Q: What does TASK give for a sheet of S2SnZn (bilayer, 180° twist, S on top of S)?
A: The electronic density of states near the Fermi level (within about 0.2 eV) is 0.219 states/eV per atom.

Task: estimate the MACE-MPA-0 (machine-learned potential) result for rhombohedral As2Cu2GeS2Si (R3m, No. 160) (SL with (m, n) = (1, 1)).
Answer: V/N 20.1 Å³ per atom

Task: estimate the optPBE-vdW result for orthorhombic CoPt2W (Ama2, No. 40).
Answer: electronic density of states near the Fermi level (within about 0.4 eV) 0.831 states/eV per atom, spin polarization near the Fermi level -16.96 % and highest spin moment of any atom 0.785 μB

Q: What does PBEsol give for orthorhombic CaGe4Ni2Sn2Sr (Aem2, No. 39) (SL with (m, n) = (2, 2))?
A: The V/N is 20.0 Å³ per atom.

Q: What does DD-r2SCANH give for trigonal Br6CdCs2Mn (P-3m1, No. 164) (SL with (m, n) = (1, 1))?
A: The highest spin moment of any atom is 4.713 μB.

Task: estimate the r2SCAN result for ScHfRuCo (P4mm).
Answer: a-axis length 3.186 Å, c lattice constant 6.368 Å, D_calc 9.849 g/cc, mean nearest-neighbor separation 2.741 Å and mean nearest-neighbour (NN) distance of hafnium for a coordination number of 14 2.926 Å

Task: estimate the r2SCAN+rVV10 result for cubic Co2LiSi (Fm-3m, No. 225).
Answer: formation energy per atom -0.31 eV atom⁻¹

Task: estimate the PBEsol result for BaSr2Mg (P4mm).
Answer: Debye temperature ΘD from the average sound velocity 154.8 K

Task: estimate the AM05 result for tetragonal CdHgTe2 (P4/mmm, No. 123) (SL with (m, n) = (3, 3)).
Answer: V/N 27.3 Å³ per atom

Q: What does r2SCAN give for TiV2Mo (Immm)?
A: The a-axis length is 3.090 Å, the unit-cell parameter b is 4.404 Å, the c lattice constant is 8.664 Å, the D_calc is 6.919 g/cc, the mean nearest-neighbor separation is 2.591 Å and the mean nearest-neighbour (NN) distance of titanium for a coordination number of 14 is 2.858 Å.

Task: estimate the PBEsol result for CuHg2BSe2S2 (P-4) (2 + 2 superlattice).
Answer: optical transition energy (median) 2.506 eV

Task: estimate the PBEsol result for orthorhombic As2Ga3In3Sb4 (C222, No. 21) (SL with (m, n) = (2, 2)).
Answer: electronic density of states near the Fermi level (within about 0.4 eV) 0.414 states/eV per atom

Task: estimate the HSE06 result for chalcopyrite silver aluminum disulfide.
Answer: D_calc 3.868 g/cc, a-axis length 5.738 Å and mean nearest-neighbour (NN) distance of aluminum for a coordination number of 4 2.259 Å
In experiments on it, the density is 3.93 g/cm³ (chalcopyrite, 298 K) and a = 5.695, c = 10.26 Å (diffraction).

Task: estimate the r2SCAN result for orthorhombic AlAuPt (Cmme, No. 67) (SL with (m, n) = (2, 2)).
Answer: electronic density of states near the Fermi level (within about 0.4 eV) 0.259 states/eV per atom, polycrystalline shear modulus in the Voigt-Reuss-Hill approximation 29.92 GPa, Hill-averaged Young's modulus 84.80 GPa, νH 0.417, longitudinal sound velocity vl (polycrystalline) 3.756 km/s and shear sound speed (polycrystalline) 1.415 km/s

Task: estimate the HSE06+D3 result for a sheet of As2STe2.
Answer: theoretical Eg^dir 1.457 eV

Task: estimate the MACE-MPA-0 (machine-learned potential) result for Co4Al3Si (P4/mmm).
Answer: formation energy per atom -0.59 eV atom⁻¹

Task: estimate the HSE06 result for cubic Ga2IrRu (Fm-3m, No. 225).
Answer: theoretical VBM–CBM gap 0.00 eV

Q: What does LDA give for hexagonal molybdenum diarsenide (P63/mmc, No. 194)?
A: The theoretical VBM–CBM gap is 0.00 eV.
Experimentally, MoAs2 (C2/m) has a band gap of 0 eV (a metal, no gap).

Q: What does r2SCAN give for orthorhombic AlCa4CdPt4 (Pmmn, No. 59) (SL with (m, n) = (2, 2))?
A: The V/N is 21.9 Å³ per atom.

Task: estimate the SevenNet-l3i5 (machine-learned potential) result for B19 AuTi (Pmma, No. 51).
Answer: polycrystalline shear modulus in the Voigt-Reuss-Hill approximation 17.93 GPa, Hill-averaged Young's modulus 51.55 GPa, νH 0.438, longitudinal sound velocity vl (polycrystalline) 3.692 km/s, shear sound speed (polycrystalline) 1.229 km/s and Debye temperature ΘD from the average sound velocity 161.5 K

Task: estimate the revTPSS result for tetragonal GePtSn2Sr (I4mm, No. 107) (remark: doubtful: it includes the strain energy of another functional's geometry).
Answer: formation energy per atom -0.69 eV atom⁻¹

Task: estimate the TM result for tetragonal CMgZn (P4/nmm, No. 129) (SL with (m, n) = (1, 1)).
Answer: hole effective mass (harmonic mean over directions) 0.227 m_0 and optical transition energy (median) 4.300 eV

Q: What does r2SCAN give for tetragonal AlTa4TiW2 (P4/mmm, No. 123) (SL with (m, n) = (1, 1))?
A: The V/N is 17.0 Å³ per atom.

Q: What does WC give for Ta3Te (Pm-3n) (remark: doubtful: it includes the strain energy of another functional's geometry)?
A: The formation energy per atom is 0.02 eV atom⁻¹.